r²SCAN run on CaIrO3 (calcium iridate) (P6_322) finished: volume = 13.5 Å³/atom; vs measured: CaIrO3 (Cmcm): volume 11.30 Å³/atom (100 K, diffraction)
PET-MAD-S 1.6 (machine-learned potential) run on GaIn5P4Sb2 (Pmm2) finished: volume = 27.5 Å³/atom
PBEsol run on CrTa7 (C2/m) finished: volume = 16.9 Å³/atom
MACE-MPA-0 (machine-learned potential) run on V2FeGa (Ama2) finished: volume = 12.7 Å³/atom
r²SCAN run on Mn2HfAs2 (I4/mmm) finished: volume = 14.8 Å³/atom
MACE-MPA-0 (machine-learned potential) run on Sc3CoIn (P63/mmc) finished: volume = 20.9 Å³/atom
r²SCAN run on W3Si2 (P4/mbm), +2% biaxial strain in the (001) plane finished: volume = 14.5 Å³/atom
optPBE-vdW run on NiAg2Sn4 (C2/m) finished: volume = 22.5 Å³/atom
PBEsol run on ordered Nb3Al0.5Ga0.5 (Amm2) finished: volume = 16.9 Å³/atom
PBEsol run on RhCuCo4Ti2 (P4/mmm), at 10 GPa finished: volume = 11.2 Å³/atom
PET-OMat-S (machine-learned potential) run on Zn2Co2Ce3 (C2/m) finished: volume = 20.8 Å³/atom
r²SCAN run on C3Ge12Si (R3m) finished: volume = 18.4 Å³/atom
PBEsol run on CaMgCo2Si2 (P-3m1) finished: volume = 15.8 Å³/atom
r²SCAN run on Ti3PbO7 (P2_1/m), -2% uniaxial strain along [100] finished: volume = 12.1 Å³/atom
PBEsol run on InSc2YN (P4/mmm), +3% biaxial strain in the (100) plane finished: volume = 19.5 Å³/atom
PET-MAD-S 1.6 (machine-learned potential) run on Si (Pm-3m) finished: volume = 15.7 Å³/atom; vs measured: Si (Fd-3m): volume 20.02 Å³/atom (diffraction)
r²SCAN+D3(BJ)-ATM run on C6H12Se2 (P-1) finished: volume = 10.5 Å³/atom
r²SCAN run on wurtzite-stannite copper zinc germanium sulfide, -1.6% uniaxial strain along [010] finished: volume = 18.4 Å³/atom
r²SCAN run on ZnAg2GeSSe3 (Cm) finished: volume = 23.9 Å³/atom
r²SCAN+rVV10 run on Cd2Pb3S5 (I4/mmm) finished: volume = 23.9 Å³/atom
r²SCAN run on B20 cobalt monosilicide (P2_13), +1% uniaxial strain along [111] finished: volume = 10.6 Å³/atom
HSE06 run on Rh4Mo (I4/mmm) finished: volume = 13.8 Å³/atom
EAM (force field) run on Au5Al2 (I4/mmm), at 2.5 GPa finished: volume = 17.0 Å³/atom
PBEsol run on MoP2 (C2/m) finished: volume = 14.3 Å³/atom
MACE-MPA-0 (machine-learned potential) run on SnGeO3 (Cmcm) finished: volume = 14.5 Å³/atom
PBEsol run on SnPb7S6Se2 (C2/m), -1% biaxial strain in the (100) plane finished: volume = 25.9 Å³/atom
PBEsol run on cubic double perovskite barium iron molybdate, -1.6% biaxial strain in the (110) plane finished: volume = 12.6 Å³/atom; vs measured: unstrained Ba2FeMoO6 (Fm-3m): volume 13.13 Å³/atom (diffraction)
r²SCAN run on PtFe2Cr (I-4m2) (remark: doubtful) finished: volume = 13.2 Å³/atom
r²SCAN run on SnCd4S5 (I4/mmm) finished: volume = 21.2 Å³/atom
SOGGA11 run on NbHf3CN2 (Imm2), -0.5% uniaxial strain along [001] finished: volume = 13.3 Å³/atom
PET-OMat-S (machine-learned potential) run on Pd2BaO3 (Cmmm) finished: volume = 16.8 Å³/atom
PBEsol run on MoCu2O4 (Fd-3m) finished: volume = 11.0 Å³/atom